Formula	Symmetry	System	Method	Remark	Result	lab value
Ag2In2SSe3	Pm	uniaxial ε_[010] = +2%, ε_⊥ = 0	PET-OMat-S (machine-learned potential)	-	E_strain 2.255 meV atom⁻¹; axial stress under uniaxial loading (tensile positive) 1.274 GPa	-
CoV2S6	C2/m	-	r2SCAN+D3(BJ)	without LO-TO splitting	ω_max(Γ) 433 1/cm	-
AsBPSb	Pmm2	-	PET-OMat-S (machine-learned potential)	-	enthalpy of formation 0.09 eV per atom	-
α-silver aluminium oxide	-	+2.4% biaxial (10-10) strain at constant perpendicular cell length	r2SCAN+D4	without LO-TO splitting	ω_max(Γ) 668 1/cm	unstrained AgAlO2 (3-layer polytype, R-3m): highest zone-centre phonon 711 cm⁻¹ (powder, Raman)
Mo3Nb	Immm	-	HSE03	without LO-TO splitting	ω_max(Γ) 274 1/cm	-
In2TaTi3	P4/mmm	at 7.5 gigapascals	DFT-PBEsol	-	softest optical mode frequency at q = 0 (negative if unstable) 104.8 1/cm	-
ScO2	Immm	-	DFT-PBEsol	-	mean atomic volume 10.8 Å3/atom	-
AsBiO6Sr	P312	-	DFT-HSE06	-	length of lattice vector a 5.218 Å; cell length c 5.396 Å; density ρ 6.100 g/cm³; nearest-neighbor distance averaged over all atoms 1.949 Å; shortest Sr–neighbor distance in the first coordination shell 2.552 Å; longest Sr–neighbour distance in the first coordination sphere 2.552 Å	-
TaTiW4	Cmmm	-	DFT-r2SCAN	-	softest optical mode frequency at q = 0 (negative if unstable) 144.7 1/cm	-
Ag2CdZr	I-4m2	-	optB88-vdW	-	density of states within about 0.2 eV of the Fermi energy 0.434 states/eV per atom; average Fermi velocity 4.710 10⁵ m/s	-
As3Cd2CsMg2	P4mm	-	DFT-HSE06	-	theoretical smallest direct gap 1.663 eV	-
Al3Pd2Sn	Pn-3m	-	PET-OMat-S (machine-learned potential)	-	shear modulus (VRH average) 9.59 GPa; modulus of elasticity (Hill average) 27.89 GPa; maximum zone-centre vibrational frequency of the computational cell 241.9 1/cm; ΔH_mix relative to PdAl2 (Fm-3m) and PdSn2 (Fm-3m) 22.38 meV atom⁻¹; Poisson's ratio (Hill) 0.455; polycrystalline P-wave velocity 4.394 km/s	-
ordered Hf0.75Zr0.25	Pmm2	using the Sc3Zr cell parameters	DFT-PBEsol	-	ρ(300 K) 40.6 μΩ-cm	-
Ga2TaNbO8	Cm	-	DFT-r2SCAN	doubtful	effective mass of electrons 1.80 m_e	-
Cl2Rb	I4/mmm	-	DFT-r2SCAN	-	mean atomic volume 35.3 Å3/atom	-
BrClCuLi4N	Imm2	-	HISS	-	polycrystalline P-wave velocity 4.870 km/s; polycrystalline shear wave velocity 2.725 km/s; Debye characteristic temperature from elastic data 356.4 K	-
BeTe2Zn	Pmn21	-1.2% strain applied along the [001] axis	DFT-PBEsol	-	softest optical mode frequency at q = 0 (negative if unstable) 52.12 1/cm; ε_∞ (isotropic average) 8.264; directionally averaged long-wavelength refractive index 2.875	-
Cr3Ge	Pm-3n	-2% biaxial strain in the (001) plane	DFT-r2SCAN	-	density ρ 8.312 g/cm³; nearest-neighbor distance averaged over all atoms 2.306 Å; shortest Cr–neighbor distance in the first coordination shell 2.215 Å; longest Cr–neighbour distance in the first coordination sphere 2.793 Å; strain component in the direction normal to (001) 1.195 %	unstrained Cr3Ge (cubic, Pm-3n): density 7.68 g/cm³ (theoretical)
FrO4Rb2Ta	I-42m	-	HISS	doubtful	hole effective mass m_h* harmonically averaged over directions 2.747 m_e	-
zinc-blende gallium(III) antimonide	F-43m	+2% (001) biaxial strain	optB86b-vdW	-	E_strain 5.265 meV atom⁻¹; average in-plane normal stress (+ tensile, − compressive) 1.435 GPa	-
K2SCl6	C2/m	-	PET-MAD-S 1.6 (machine-learned potential)	-	enthalpy of formation -1.20 eV per atom	-
ordered CoGa0.5Al0.5	P4/mmm	-	vdW-DF-cx	-	mean atomic volume 11.4 Å3/atom	-
AlCu2GaSe2Te2	C2	-	HSEsol+SOC	-	theoretical band gap 1.36 eV	-
ZrAl3-type Pd3In	I4/mmm	+1% uniaxial strain along [001]	DFT-PBEsol	-	mean atomic volume 15.7 Å3/atom	-